Calculated properties

Formula & Space group & Case & Method & Remark & Calculated E_gap [eV] & lab value \\
\hline
CdBr2 & P3m1 & - & HSE06 & - & 3.8 & CdBr2 (R-3m): band gap 4.5 eV \\
ScVO4 & P2/c & ε_[010] = -2.4%, uniaxial & HSE06 & - & 3.4 & unstrained ScVO4 (I41/amd): optical gap 3.49 eV (77 K, lowest band of the luminescence excitation spectrum) \\
Hf3TaC & Pm-3m & - & SOGGA & - & 0.0 & - \\
AgBSe2 & Cc & pressure: 8 GPa & HSE06 & doubtful & 0.5 & - \\
Ca2SeH2 & I4/mmm & - & DD-RSH-CAM & - & 3.6 & - \\
Ga4NP3 & Pmm2 & - & LDA & - & 0.0 & - \\
orthorhombic CsPbBr3 & Pnma & ε_[100] = +2.4%, uniaxial & r2SCANh+SOC & - & 3.3 & - \\
BI3 & P6_3/m & pressure: 8 GPa & HSE06+D3 & - & 2.5 & - \\
Cs2NaIrCl6 & Fm-3m & +1.6% strain along the [110] axis, no transverse cell relaxation & HSE06 & - & 3.1 & - \\
Cu2Ga3 & P-3m1 & - & r2SCAN-L & - & 0.0 & - \\
Al6AsSb5 & P3m1 & - & HISS & - & 1.4 & - \\
CsYO2 & P6_3/mmc & - & HSE06 & - & 4.1 & - \\
PNO & Cc & - & DSH & - & 8.7 & - \\
InAlO3 & P2_1/m & - & r2SCANh & - & 4.0 & - \\
MgCuAl & Imma & - & vdW-DF2 & - & 0.0 & - \\
InGa2Zn & R-3m & - & PBEsol & - & 0.0 & - \\
ordered Cd0.75Hg0.25Se0.5S0.25Te0.25 & Cm & - & HSE03 & - & 0.7 & - \\
Mg3BN3 & P4/mmm & +2% (001) biaxial strain, out-of-plane dimension fixed & r2SCAN & - & 0.5 & - \\
Pd2InF8 & C2/m & ε_[010] = -1%, uniaxial & HSE06 & - & 0.0 & - \\
ScAlO3 & P21/m & +1.5% biaxial strain in the (100) plane & SCAN0 & - & 7.7 & - \\
Zr5MoN6 & P-3m1 & - & rMS-RPBEl & - & 0.0 & - \\
Rb2InBiI6 & R-3 & - & HSE06 & - & 1.1 & - \\
ordered MgGe2TeS0.5Se1.5 & Cm & - & GW (G₀W₀@r2SCAN) & - & 0.6 & - \\
CaSnSe3 & Pnma & - & DD-PBE0 & - & 0.7 & - \\
RbLi2InBr5Cl & P1 & - & HSE06 & - & 4.2 & - \\
Cu2AgVTe4 & P-42m & - & LDA & - & 0.4 & - \\
RbCa2O6At & R-3 & - & HISS+SOC & - & 4.1 & - \\
YSc2GaN4 & Pmm2 & - & DD-PBE0 & - & 3.6 & - \\
YCd2BiO6 & R3 & - & evGW0@r2SCAN & - & 2.9 & - \\
Au3AgCu2 & P4/mmm & on the lattice of Pd3AgCu2 & HSE06 & - & 0.0 & - \\
MgInIBrCl & Pmmm & - & TPSSh & - & 2.8 & - \\
BSe & R-3m & in the BS lattice & optB88-vdW & - & 2.0 & - \\